First-principles data

| compound | symmetry | case | theory | remark | result | expt. |
|---|---|---|---|---|---|---|
| Hf<sub>2</sub>WB<sub>6</sub> | #166 | - | r²SCAN | - | mass per unit volume 11.85 g/cc; E<sub>compound</sub> − E<sub>competing</sub> phases 101 meV/atom; cohesive energy 7.17 eV/atom; N(E<sub>F</sub>) 0.25 per eV per atom | - |
| CaYCuCl6 | P312 | (2-1-12) surface | r²SCAN+rVV10 | perhaps lowered by a distortion | surface formation energy 0.2 J/m^2 | - |
| NaGeSbTe<sub>3</sub> | #156 | - | HSE | - | calculated E<sub>g</sub> 1.1 eV | - |
| MoNiP | #62 | (210)-oriented surface | PET-MAD | - | CO dissociation TS energy from a machine-learning potential on structures it optimized 1.25 eV; adsorption energy of intact CO from a machine-learned potential, with geometries optimized by the same potential -1.73 eV; MLIP energy of adjacent coadsorbed CO fragments (MLIP-relaxed structures) 0.14 eV | - |
| MgTl | R-3m | - | r²SCAN | - | total magnetic moment per atom 0.0 μB/atom | - |
| titanium oxyfluoride | #5 | - | r²SCAN+rVV10 | - | calculated E<sub>g</sub> 3.0 eV | TiOF2 (cubic, Pm-3m): band gap 2.97 eV (powder, UV-Vis diffuse reflectance) |
| La<sub>2</sub>Co | #58 | (110)-oriented surface, no spin | GGA-PBE | - | electron work function 2.7 eV | - |
| Ta<sub>2</sub>MoAu | #225 | - | r²SCAN+rVV10 | - | total magnetic moment per atom 0.0 μB/atom | - |
| LaRh2As2 | P4/nmm | - | GGA-PBE | - | mass per unit volume 8.71 g/cc; E<sub>compound</sub> − E<sub>competing</sub> phases -40 meV/atom; cohesive energy 5.29 eV/atom; N(E<sub>F</sub>) 0.74 per eV per atom | - |
| scandium aluminate | #148 | - | DD-r²SCANH | - | DD-r2SCANH minimum direct gap minus fundamental gap 0.10 eV | - |
| TiW<sub>3</sub> | #71 | (011)-oriented surface | r²SCAN | - | surface formation energy 3.3 J/m^2 | - |
| filled skutterudite PrFe<sub>4</sub>P<sub>12</sub> | - | (100)-oriented surface, no spin | r²SCAN | - | surface formation energy 1.4 J/m^2 | - |
| alpha-quartz GeO2 | P3121 | - | r²SCAN | - | mass per unit volume 4.26 g/cc; cohesive energy 4.95 eV/atom | density 4.228 g/cm³ (α-quartz type, 298 K), cohesive energy 4.9094 eV per atom (hexagonal, 0 K) |
| NiPtGa<sub>2</sub> | #225 | - | r²SCAN | - | total magnetic moment per atom 0.0 μB/atom | - |
| TaGa<sub>4</sub> | #229 | - | r²SCAN | - | total magnetic moment per atom 0.0 μB/atom | - |
| W<sub>3</sub>ReSiAs<sub>5</sub> | #8 | - | r²SCAN | - | volume per atom 17 Å³ per atom | - |
| TiOCl2 | Imm2 | - | r²SCAN+rVV10 | - | volume per atom 19 Å³ per atom | - |
| spinel cadmium thioaluminate | #227 | H<sub>i</sub> defect | r²SCAN, against HSE06's band edges | - | interstitial hydrogen donor depth E<sub>C</sub> − E<sub>D</sub> 1.12 eV; deepest defect level measured from the nearest band edge 1.12 eV | - |
| elpasolite CLLC | - | - | r²SCAN+rVV10 | - | volume per atom 30 Å³ per atom | - |
| Zr<sub>5</sub>Ga<sub>4</sub> | #193 | compare: mixture | BEEF-vdW against the same mixture | - | ΔE vs. competing-phase mixture (BEEF-vdW) 19 meV/atom | - |
| LaNiSn | Pnma | - | r²SCAN | - | ΔE<sub>f</sub> -0.6 eV/atom | - |
| Ti2Ge2SbSe | P4/nmm | - | r²SCAN | - | total magnetic moment per atom 0.0 μB/atom | - |
| ScOsSi | #62 | - | r²SCAN | - | volume per atom 16 Å³ per atom | - |
| cubic potassium antimonide | #225 | - | HSE | - | calculated lowest direct bandgap 1.47 eV | band gap 1.4 eV (cubic, p-type photocathode) |
| TlHgCl<sub>3</sub> | #62 | - | r²SCAN+rVV10 | - | total magnetic moment per atom 0.0 μB/atom | - |
| LiYSn | #216 | - | GGA-PBE | - | mass per unit volume 5.01 g/cc; E<sub>compound</sub> − E<sub>competing</sub> phases 202 meV/atom; cohesive energy 3.47 eV/atom; N(E<sub>F</sub>) 0.15 per eV per atom | - |
| Hg<sub>4</sub>In<sub>3</sub>Ga<sub>5</sub>S<sub>16</sub> | #82 | (110)-oriented surface | r²SCAN | - | semi-local DFT ionization potential (IP) 7.08 eV; EA (semi-local DFT) 5.25 eV | - |
| PdTlPb | #69 | - | r²SCAN | - | calculated E<sub>g</sub> 0.0 eV | - |
| AlSb grown cation-first on GaSb that is strained by +1.5% | - | - | PBE | positive if it keeps its carrier in the second material | VB offset 0.415 eV; conduction band offset (CBO) 0.872 eV | - |
| LaRhGe | #62 | (001)-oriented surface | r²SCAN | - | VBM depth below vacuum 3.2 eV | - |
| SbO(AsO<sub>4</sub>) | #15 | - | r²SCAN | - | ΔE<sub>f</sub> -1.4 eV/atom | - |
| lithium hexafluorobismuthate | #148 | - | HSE | - | calculated E<sub>g</sub> 5.1 eV | - |